formula, space group, case, theory, mean atomic volume [Å^3/atom], measured
Ag4Lu, I4/m, -, HSE03, 19.2, volume 18.50 Å³/atom (diffraction)
TaMo2W3Al2, C2, -, PET-OMat-S (machine-learned potential), 15.9, -
NpAsTe, P4/nmm, +3% uniaxial strain along [001], CHGNet 0.3.0 (machine-learned potential), 25.0, -
Ni2Mn3Cr, Amm2, (001)-plane biaxial strain: +1.6%, r²SCAN, 10.7, -
SnCo2Fe5, I4/mmm, -, GGA-PBEsol, 12.0, -
VBaNaF6, P312, (0001)-plane biaxial strain: +1%, SevenNet-l3i5 (machine-learned potential), 17.4, -
mu-Co6Ta7, -, -, PET-MAD-S 1.6 (machine-learned potential), 14.1, -
NbTlBa2O6, R-3, -, MACE-MPA-0 (machine-learned potential), 15.7, -
ZnMg5, Amm2, -, HSEsol, 20.8, -
Hf2CSe, P63/mmc, +1.6% biaxial strain in the (0001) plane, SCAN, 15.9, -
In4Cu4AgNi3, P3m1, -, GGA-PBEsol, 14.6, -
Al2Te3, I41md, under uniaxial strain of +2.4% in the [110] direction, CHGNet 0.3.0+D3(BJ) (machine-learned potential), 31.9, -
SnGa2MgN4, Pmm2, -, SevenNet-l3i5 (machine-learned potential), 13.1, -
Ni4PtPd2Mn, P4/mmm, -, MACE-MPA-0 (machine-learned potential), 13.1, -
Mg2K3F7, I4/mmm, -, r²SCAN, 13.7, -
Co4LaCaAs4, P4/mmm, -, SevenNet-0 (machine-learned potential), 17.0, -